B1WC gives Sr2Cd2P3 in C2/m a calculated electronic band gap of 1.14 eV. DFT (PBEsol) gives the (10-10) surface of CrPdAs in P-62m (5.6 Å film) a calculated electronic band gap of 0.00 eV. SCAN+rVV10 gives the (010) surface of ZrIr6Al5 in Cmmm (6.3 Å film) a calculated electronic band gap of 0.00 eV. DFT (LDA) predicts that GaCoIrSc in F$\bar{4}$3m, no. 216 has a calculated electronic band gap of 0.00 eV. HSEsol predicts that the (001) surface plane of RuCs$_{4}$O$_{4}$ in I4/m, no. 87 (film thickness 8.8 Å) (remark: not the ground state) has a calculated electronic band gap of 1.86 eV. hybrid DFT (HSE06) gives the (010) surface of Ag2CrGaF8 in Cmmm (3.8 Å film) a calculated electronic band gap of 4.19 eV. hybrid DFT (HSE06) predicts that the (11-20) surface of SnHgS2 in P-3m1 (9.1 Å film) has a calculated electronic band gap of 1.19 eV. DFT (PBEsol) predicts that Cd$_{2}$OS in Cm, no. 8 (remark: doubtful: the gap is so narrow that the bands may be crossed or inverted) has a calculated electronic band gap of 0.06 eV. hybrid DFT (HSE06) gives a (110) surface slab of GaMg$_{4}$Ba$_{5}$ (thickness ≈ 9 Å, indexed as {110} in the underlying cubic cell, Al substituted for the outermost Ga) a calculated electronic band gap of 0.00 eV. SOGGA predicts that the (100) surface plane of NiPd$_{2}$F$_{8}$ in C2/m, no. 12 (film thickness 8.9 Å) (remark: not the ground state) has a calculated electronic band gap of 0.00 eV. HISS gives the (0001) surface of TaRh3 in P63/mmc (6.6 Å film) a calculated electronic band gap of 0.00 eV. r2SCAN+rVV10+SOC predicts that the (10$\bar{1}$0) surface plane of AuPt$_{2}$Ba$_{6}$ in P$\bar{3}$1m, no. 162 (film thickness 6.8 Å) has a calculated electronic band gap of 0.00 eV. DFT (r2SCAN) gives the (001) surface plane of SnFe$_{8}$ in I4/mmm, no. 139 (film thickness 5.3 Å) a calculated electronic band gap of 0.00 eV. r2SCAN+D3(BJ) predicts that CaHI in P4/nmm, no. 129 has a calculated electronic band gap of 3.67 eV. DFT (PBEsol) gives the (100) surface plane of Ni$_{7}$As$_{2}$Te in I4/mmm, no. 139 (film thickness 7.6 Å) a calculated electronic band gap of 0.00 eV. rVV10 predicts that Hf3Zr2S6Te4 in Cm has a calculated electronic band gap of 0.00 eV. r2SCAN+rVV10 predicts that Sr2PdCuAs2 in P-6m2 has a calculated electronic band gap of 0.00 eV. DD-r2SCANH predicts that BiBaLiI$_{6}$ in P312, no. 149 has a calculated electronic band gap of 3.96 eV. PBE0-1/3 predicts that Al4Se5S in Cm has a calculated electronic band gap of 4.11 eV. DFT (PBEsol) gives the (100) surface of BaRh2GeP in I4mm (6.0 Å film) a calculated electronic band gap of 0.00 eV. hybrid DFT (HSE06) gives ordered PbSe$_{0.5}$Te$_{0.5}$ in Pmmn, no. 59 a calculated electronic band gap of 0.89 eV. In experiments on PbSe0.5Te0.5 (alloy, Fm-3m), the band gap is 0.3 eV (300 K, optical gap). DFT (LDA) gives ordered Hg$_{0.5}$Zn$_{0.5}$S in Pna2$_{1}$, no. 33 a calculated electronic band gap of 0.48 eV. DFT (PBEsol) predicts that a (100) surface slab of HfScMg (ca. 8 Å thick) has a calculated electronic band gap of 0.00 eV. hybrid DFT (HSE06) predicts that SnHgSe in P3m1, no. 156 has a calculated electronic band gap of 0.39 eV.